At the r2SCAN level, ceria (CeO₂) (space group Fm-3m, no. 225) (ε_[001] = -1.5%, uniaxial) (remark: without LO-TO splitting) shows a highest phonon wavenumber at q = 0 (without LO–TO splitting) of 459 cm⁻¹. When unstrained CeO2 (cubic fluorite, Fm-3m) is measured, the highest zone-centre phonon is 462 cm⁻¹ (powder, Raman spectroscopy).

According to MACE-MPA-0+D3(BJ) (machine-learned potential), HgO (space group P3221) (+2.4% uniaxial strain along [0001]) (remark: without LO-TO splitting) has a highest phonon wavenumber at q = 0 (without LO–TO splitting) of 560 cm⁻¹.

According to r2SCAN, Ag₇Cu (space group Fmmm, no. 69) (remark: without LO-TO splitting) has a highest phonon wavenumber at q = 0 (without LO–TO splitting) of 175 cm⁻¹.

According to PBEsol, ordered Hg₀.₅Zn₀.₅Te (space group I-42d, no. 122) (remark: without LO-TO splitting) has a highest phonon wavenumber at q = 0 (without LO–TO splitting) of 182 cm⁻¹.

At the EAM (force field) level, α-TiPd (remark: without LO-TO splitting) shows a highest phonon wavenumber at q = 0 (without LO–TO splitting) of 259 cm⁻¹.

According to HSE06, platinum ditelluride (space group P-3m1, no. 164) (-2.4% equibiaxial strain in (0001)) (remark: without LO-TO splitting) has a highest phonon wavenumber at q = 0 (without LO–TO splitting) of 186 cm⁻¹.

According to r2SCAN, GaAsS₄ (space group I-4, no. 82) (lattice fixed to that of InAsS₄) (remark: without LO-TO splitting) has a highest phonon wavenumber at q = 0 (without LO–TO splitting) of 392 cm⁻¹.

At the PET-OMat-S (machine-learned potential) level, HfTaNi₆ (space group P-6m2, no. 187) (remark: without LO-TO splitting) shows a highest phonon wavenumber at q = 0 (without LO–TO splitting) of 260 cm⁻¹.

At the PET-OMat-S (machine-learned potential) level, Fe₂CoGe (space group P4/mmm, no. 123) (+0.5% equibiaxial strain in (100)) (remark: without LO-TO splitting) shows a highest phonon wavenumber at q = 0 (without LO–TO splitting) of 275 cm⁻¹.

At the HSE06 level, Au5Cu (space group P4/mmm) (remark: without LO-TO splitting) shows a highest phonon wavenumber at q = 0 (without LO–TO splitting) of 183 cm⁻¹.

According to PBEsol, HfTa₂W₃ (space group Amm2, no. 38) (remark: without LO-TO splitting) has a highest phonon wavenumber at q = 0 (without LO–TO splitting) of 199 cm⁻¹.

According to PBEsol, AuPbAs (space group P3m1, no. 156) (lattice fixed to that of AuSbAs) (remark: without LO-TO splitting) has a highest phonon wavenumber at q = 0 (without LO–TO splitting) of 175 cm⁻¹.

At the PET-OMat-S (machine-learned potential) level, LaGe₂NbO₈ (space group I-4m2, no. 119) (remark: without LO-TO splitting) shows a highest phonon wavenumber at q = 0 (without LO–TO splitting) of 827 cm⁻¹.

According to HSE06, antiperovskite Ca₃AuN (uniaxially strained by +2.4% along [001], zero transverse strain) (remark: without LO-TO splitting) has a highest phonon wavenumber at q = 0 (without LO–TO splitting) of 327 cm⁻¹.

According to HISS, RbSeO4 (space group P-1) (on the lattice of KSeO4) (remark: without LO-TO splitting) has a highest phonon wavenumber at q = 0 (without LO–TO splitting) of 1061 cm⁻¹.

According to PBEsol, RhPt₂Zn (space group Cmmm, no. 65) (-4.5% equibiaxial strain in (001)) (remark: without LO-TO splitting) has a highest phonon wavenumber at q = 0 (without LO–TO splitting) of 265 cm⁻¹.

At the LDA level, K₂GeH₆ (space group Fm-3m, no. 225) (remark: without LO-TO splitting) shows a highest phonon wavenumber at q = 0 (without LO–TO splitting) of 1640 cm⁻¹.

According to r2SCAN, Ti₂ZnN MAX phase (+1% equibiaxial strain in (0001)) (remark: without LO-TO splitting) has a highest phonon wavenumber at q = 0 (without LO–TO splitting) of 599 cm⁻¹.

According to HSE06, GdSnS (space group P4/nmm, no. 129) (remark: without LO-TO splitting) has a highest phonon wavenumber at q = 0 (without LO–TO splitting) of 338 cm⁻¹.

At the PBEsol level, BaPdZn₂Si (space group I4mm, no. 107) (under +4.5% shear between [110] and [001]) (remark: without LO-TO splitting) shows a highest phonon wavenumber at q = 0 (without LO–TO splitting) of 285 cm⁻¹.

At the PET-OMAD-S (machine-learned potential) level, Ir4Sb4Se3S (space group R3) (on the lattice of Ir4Bi4Se3S) (remark: without LO-TO splitting) shows a highest phonon wavenumber at q = 0 (without LO–TO splitting) of 316 cm⁻¹.

According to LDA, zirconium ditelluride (space group R-3m, no. 166) (remark: without LO-TO splitting) has a highest phonon wavenumber at q = 0 (without LO–TO splitting) of 218 cm⁻¹.

According to HSE06, Cs₂HgSiSe₄ (space group I-4, no. 82) (lattice fixed to that of Cs₂HgGeSe₄) (remark: without LO-TO splitting) has a highest phonon wavenumber at q = 0 (without LO–TO splitting) of 397 cm⁻¹.

At the rVV10 level, Ti₂SSe₂Te (space group P3m1, no. 156) (remark: without LO-TO splitting) shows a highest phonon wavenumber at q = 0 (without LO–TO splitting) of 321 cm⁻¹.

According to LDA, γ-TiCu (+3% equibiaxial strain in (110)) (remark: without LO-TO splitting) has a highest phonon wavenumber at q = 0 (without LO–TO splitting) of 301 cm⁻¹.

According to MACE-MPA-0 (machine-learned potential), V₈Pt (space group I4/mmm, no. 139) (remark: without LO-TO splitting) has a highest phonon wavenumber at q = 0 (without LO–TO splitting) of 281 cm⁻¹.

According to SevenNet-0 (machine-learned potential), ScPdIn (space group Cmcm, no. 63) (remark: without LO-TO splitting) has a highest phonon wavenumber at q = 0 (without LO–TO splitting) of 179 cm⁻¹.

According to PBEsol, Ca₄Pt₂FeNiN₂ (space group I4/mmm, no. 139) (+1.6% equibiaxial strain in (001)) (remark: without LO-TO splitting) has a highest phonon wavenumber at q = 0 (without LO–TO splitting) of 891 cm⁻¹.

According to r2SCAN, cobalt antimony sulfide (space group Pmn2₁, no. 31) (lattice fixed to that of CoAsS) (remark: without LO-TO splitting) has a highest phonon wavenumber at q = 0 (without LO–TO splitting) of 451 cm⁻¹.

According to PET-OMat-S (machine-learned potential), BeCdGe₂As₄ (space group I-42m, no. 121) (lattice fixed to that of BeZnGe₂As₄) (remark: without LO-TO splitting) has a highest phonon wavenumber at q = 0 (without LO–TO splitting) of 546 cm⁻¹.

At the EAM (force field) level, PtCu₃ (space group R-3m, no. 166) (lattice fixed to that of PtNi₃) (remark: without LO-TO splitting) shows a highest phonon wavenumber at q = 0 (without LO–TO splitting) of 296 cm⁻¹.

According to PBEsol, CsKAg2O4 (space group C2) (-3% biaxial strain in the (001) plane) (remark: without LO-TO splitting) has a highest phonon wavenumber at q = 0 (without LO–TO splitting) of 590 cm⁻¹.